Computed values

We ran HSE06 on a Li_La× center in monoclinic LiLa₂RuO₆ (space group P2₁/c) (40-atom supercell) (remark: not the ground state; doubtful) and found that its theoretical maximum gap around the Fermi energy is 0.480 eV.
We ran LC-ωPBE on a v_Cl× center in trigonal TlGeVCl₆ (space group P312) (27-atom supercell) (remark: doubtful) and found that its theoretical maximum gap around the Fermi energy is 5.832 eV.
We ran LC-ωPBE on As substituting for O in delafossite ScCuO2 (space group R-3m) (7.14% As) (remark: doubtful) and found that its theoretical maximum gap around the Fermi energy is 5.462 eV. Experimentally, undoped ScCuO2 (3-layer polytype, R-3m) has an optical gap of 3.88 eV (powder, UV-vis absorption spectra).
We ran mBEEF on GeSi11 (space group R3) and found that its theoretical maximum gap around the Fermi energy is 0.852 eV and its theoretical gap between the highest occupied and lowest unoccupied levels is 0.852 eV.
We ran HSE06 on a neutral As interstitial in InAl5As6 (space group C2) (48-atom cell) and found that its theoretical maximum gap around the Fermi energy is 0.664 eV, its theoretical gap between the highest occupied and lowest unoccupied levels is 0.664 eV, its cell spin magnetic moment is 1 Bohr magnetons and its largest local magnetic moment (spin contribution) is 0.193 Bohr magnetons.
We ran HSE06 on an Ag_Ge center in rhombohedral K₂MnGeF₆ (space group R-3) (site fraction 1/4) (remark: doubtful: the run may have ended in a false, metastable or unconverged electronic or spin state) and found that its theoretical maximum gap around the Fermi energy is 3.738 eV.
When orthorhombic perovskite calcium hafnate is calculated with HSE06, the theoretical maximum gap around the Fermi energy is 6.146 eV and the theoretical gap between the highest occupied and lowest unoccupied levels is 6.146 eV.
We ran HSE06 on orthorhombic GaBP₂ (space group Pmc2₁) and found that its theoretical maximum gap around the Fermi energy is 0.876 eV and its theoretical gap between the highest occupied and lowest unoccupied levels is 0.876 eV.
When a Na_Li center in tetragonal LiSr₂CuO₄ (space group P4/mmm) (site fraction 1/4) is calculated with HSE06, the theoretical maximum gap around the Fermi energy is 1.805 eV and the theoretical gap between the highest occupied and lowest unoccupied levels is 1.805 eV.
When tetragonal In₂GaAlAs₄ (space group P-4m2) is calculated with HISS+SOC, the theoretical maximum gap around the Fermi energy is 1.394 eV and the theoretical gap between the highest occupied and lowest unoccupied levels is 1.394 eV.
When a C_As center (site 1 of 3) in monoclinic Al₇P₄As₃ (space group Cm) (site fraction 1/6) is calculated with HSE06, the theoretical maximum gap around the Fermi energy is 1.750 eV and the theoretical gap between the highest occupied and lowest unoccupied levels is 0.000 eV.
We ran optB88-vdW on monoclinic CsAuTe₂Se (space group C2/c) and found that its theoretical maximum gap around the Fermi energy is 0.822 eV and its theoretical gap between the highest occupied and lowest unoccupied levels is 0.822 eV.